crystal & space group & system & experiment & method & remark & result \\
\hline
GaAl$_3$PSb$_3$ & Cm & (010) surface, 10.6 Å film & - & PW91 & - & electron affinity 4.21 eV \\
Al2O3 & R3m & Zn substituting for Al (6-fold site), 1 in 14 & - & WC & - & net magnetic moment of the simulation cell (spin only) 0.926 μ_B; highest spin magnetic moment among all atomic sites 0.108 μ_B \\
Ti$_4$Ru$_2$C$_3$N$_3$ & Pm & - & - & PET-MAD-S 1.6 (machine-learned potential) & - & Θ$_D$ (elastic) 668.5 K \\
γ-GaSe & R3m & sheet, 2 layers & - & r2SCAN+D3(BJ) & - & electron effective mass m* 0.16 m_0 \\
BeSiCTe & R3m & sheet, 4 layers & - & DFT (LDA) & - & electronic DOS in a window of about ±0.2 eV centered on the Fermi energy 0.199 states/eV per atom \\
LiI & P63mc & Br substituting for I, 1 in 18 & LiI (P63mc): optical gap 6.12 eV (film, exciton spectrum) & DFT-PBE & - & computed maximum gap around the Fermi energy 4.356 eV; computed energy gap between occupied and unoccupied states 4.356 eV \\
InGa2AlAs4 & R3m & (11-20) surface, 6.2 Å film & - & AM05 & - & computed band gap E$_g$ 0.42 eV \\
Ge$_2$Sb$_2$S$_5$ & P$\bar{3}$m1 & sheet, 2 layers & - & DFT (LDA) & - & electron affinity 5.10 eV \\
zinc-blende GaSb & - & neutral Sb-on-Ga antisite, 32-atom cell & - & PBEsol+D3(BJ) & doubtful & net magnetic moment of the simulation cell (spin only) 0.500 μ_B; highest spin magnetic moment among all atomic sites 0.081 μ_B \\
SnZnSe$_2$ & R3m & - & - & PBEsol+D3 & - & minimum optical phonon frequency ω$_{min}$ at the Γ point (imaginary modes negative) 35.92 cm^-1 \\
NiAs-type SnCu & - & (10$\bar{1}$0) surface, 3.6 Å film & - & DFT-r2SCAN & - & γ$_{surf}$ 0.71 J m-2 \\
SnSi$_2$Ge$_3$ & Imm2 & - & - & PW91 & doubtful: the gap is so narrow that the bands may be inverted & directionally averaged hole effective mass (harmonic mean) 0.079 m_0 \\
HfSiC$_2$ & R3m & (11$\bar{2}$0) surface, 8.3 Å film & - & DFT-PBE & - & VBM depth below vacuum 3.76 eV \\
CdZnSSe & P3m1 & (11$\bar{2}$0) surface, 8.2 Å film & - & PBEsol+D3(BJ) & - & VBM depth below vacuum 6.03 eV \\
LiAgI$_2$O$_6$ & P3 & - & - & DFT-PBE & - & electron effective mass m* 1.19 m_0 \\
MgZn2O3 & P21 & Sb substituting for Mg, 1 in 4 & - & DFT-PBE & - & substitutional energy 5.21 eV \\
Ga$_2$AlAs$_3$ & Imm2 & (010) surface, 18.3 Å film & - & HSE06@PBE & - & computed minimum vertical band gap 1.685 eV \\
Y$_2$Sc$_2$Si$_3$ & P$\bar{6}$m2 & (11$\bar{2}$0) surface, 7.1 Å film & - & DFT-PBE & doubtful: it includes the strain energy of another functional's geometry & γ$_{surf}$ 1.11 J m-2 \\
Ba2SrTi3O9 & Amm2 & - & - & DFT-PBEsol & - & a-axis length 3.935 angstrom; unit cell dimension b 5.607 angstrom; c-axis length 16.84 angstrom \\
ordered MoS$_{1.5}$Te$_{0.5}$ & P3m1 & - & - & PBE+D3(BJ) & - & a-axis length 3.229 angstrom; c-axis length 12.44 angstrom \\
CdSbS$_2$Br & C2/m & (010) surface, 7.8 Å film & - & r2SCAN+D3(BJ) & - & VBM depth below vacuum 6.32 eV \\
ordered Si$_{2.5}$Ge$_{0.5}$N$_4$ & I$\bar{4}$ & In substitutional on Si (site 2 of 2), 10% In & - & DFT-r2SCAN & - & a-axis length 6.556 angstrom; c-axis length 6.690 angstrom; average distance from the dopant site to its 4 nearest neighbors 2.090 angstrom; relative change in volume per atom 4.552 % \\
Ti2N2O & Cmc21 & (010) surface, 12.0 Å film & - & DFT-PBEsol & - & electron affinity 2.64 eV \\
HfTa2C3 & Immm & (010) surface, 6.7 Å film & - & DFT-PBEsol & - & workfunction 3.42 eV \\
zircon-type CaCrO$_4$ & - & - & formation enthalpy -1379.1 kJ/mol (single crystal, 298 K) & DFT-r2SCAN & - & E$_{form}$ -2.53 eV/atom \\
ordered AlSb$_{0.25}$As$_{0.75}$ & P$\bar{4}$3m & - & - & DFT-PBEsol & - & average volume per atom 24.4 Å³/atom \\
ordered In$_{0.5}$Ga$_{0.5}$S & P$\bar{3}$m1 & sheet, 1 layer & - & PBE+D3(BJ) & doubtful & VBM depth below vacuum 6.55 eV \\
MoSeS & - & sheet & - & GFN1-xTB (tight binding) & doubtful: the cell and its end members may not have kept one structure & mixing energy relative to isostructural MoS$_2$ and MoSe$_2$ sheets -14.53 meV atom⁻¹ \\
Ba$_3$Hf$_2$SnO$_9$ & P$\bar{3}$m1 & neutral Sn-on-Hf antisite, 30-atom cell & - & DFT-PBE & - & average displacement of first-nearest-neighbor atoms away from the defect site 0.005 angstrom; maximum displacement of a host atom from its unrelaxed position 0.026 angstrom \\
HfGeZrTiO$_8$ & P2 & - & - & DFT-HSE06 & doubtful: it includes the strain energy of another functional's geometry & enthalpy of mixing ΔH$_{mix}$ from the C222 end members Hf$_2$ZrTiO$_8$ and Ge$_2$ZrTiO$_8$ 10.71 meV atom⁻¹ \\
TiPtSi$_2$ & P2$_1$/m & (010) surface, 7.4 Å film & - & DFT-PBE & - & electronic DOS in a window of about ±0.2 eV centered on the Fermi energy 0.792 states/eV per atom \\
BaTaS$_3$ & P6$_3$/mmc & (10$\bar{1}$0) surface, 11.8 Å film & - & DFT-PBEsol & - & workfunction 3.01 eV \\